DFT results

crystal & symmetry & case & experimental value & method & remark & result \\
\hline
fluorite CdF2 & Fm-3m & -2.4% biaxial strain in the (001) plane & unstrained CdF2 (Fm-3m): band gap 7.8 eV (an indirect gap, at an unstated temperature) & WC & - & theoretical E_g 3.00 eV \\
Mg6SnS4Te3 & Immm & -0.5% biaxial strain in the (001) plane & - & DFT-PBEsol & - & maximum distance from Mg to its first-shell neighbors 2.970 Å; (001) out-of-plane strain 0.300 % \\
Ge2 Si4 Ta2 Ti1 & #5 & - & - & DFT-PBEsol & doubtful: it includes the strain energy of another functional's geometry & E_f -0.53 eV atom⁻¹ \\
Bi1 Ga2 In2 P3 & #8 & - & - & PBE+D3 & doubtful & density of electronic states g(E) within roughly 0.2 eV on either side of the Fermi level 0.078 states/eV per atom \\
O4 Si1 Zn2 & #227 & - & O4 Si1 Zn2 (willemite, R-3): static permittivity 6.6 (ceramic, millimetre-wave frequency) & DFT-PBEsol & - & static relative permittivity 11.9 \\
MnWO4 & P2/c & +4.5% biaxial strain in the (100) plane & - & r²SCAN+rVV10 & doubtful & electron band mass 2.40 m_e \\
Ag2 Cl6 Re1 & #148 & - & - & r²SCAN+rVV10 & not the ground state; doubtful & electron band mass 1.34 m_e \\
Cd1 Mg1 O3 Sn1 & #25 & - & - & DFT-r2SCAN & - & electron band mass 0.40 m_e \\
In3BP2As2 & Pmm2 & - & - & PET-OMAD-S (machine-learned potential) & - & Debye temperature Θ_D from the average sound velocity 297.3 K \\
delta′-Ti2N & - & -1.6% biaxial strain in the (001) plane & - & DFT-PBE & - & density of electronic states g(E) within roughly 0.2 eV on either side of the Fermi level 0.413 states/eV per atom; E_strained − E_unstrained 9.749 meV/atom; average in-plane normal stress (+ tensile, − compressive) -7.855 GPa \\
Hf1 Se8 Sn3 & - & 2D sheet, +2% biaxial strain in its plane & - & DFT-PBEsol & - & electron affinity (EA) 5.90 eV \\
Ni2 Pt1 Si4 Ti1 & #6 & at 5 GPa & - & DFT (LDA) & - & length of lattice vector a 5.572 Å; b-axis length 2.971 Å; c lattice constant 6.231 Å; density ρ 7.610 g/cm3; average nearest-neighbour interatomic distance 2.348 Å; shortest Pt–X distance (X in the first shell) 2.439 Å \\